DFT results

As measured, C14H12CoN2O10 (P-1) at ambient pressure has a volume of 9.77 Å³/atom (293 K, diffraction). When C14H12CoN2O10 (P-1) (at 4 GPa) is calculated with rVV10 (remark: doubtful: it relaxed to a cell whose proportions differ from the given one's by over 8%), the volume is 8 Å³/atom. We ran TPSSh on CaSb (P63/mmc) (+4.5% biaxial strain in the (0001) plane) and found that its volume is 35 Å³/atom. When Be7MgS5Se3 (P3m1) is calculated with r2SCAN, the volume is 16 Å³/atom. We ran r2SCAN on Hf4CoNi3Ge4 (I-42m) and found that its volume is 15 Å³/atom. We ran r2SCAN+rVV10 on Pb2As2S3Po2 (P-3m1) and found that its volume is 27 Å³/atom. We ran r2SCAN on TlGeTe3 (P21/m) (remark: doubtful: the cell's symmetry or starting geometry may have kept it from a lower structure) and found that its volume is 32 Å³/atom. As measured, unstrained Ru (P63/mmc) has a volume of 13.57 Å³/atom (diffraction). When face-centered cubic ruthenium (+1% biaxial strain in the (111) plane) is calculated with GFN1-xTB (tight binding), the volume is 14 Å³/atom. We ran PBEsol on FeCaSrRaSe6 (F-43m) and found that its volume is 26 Å³/atom.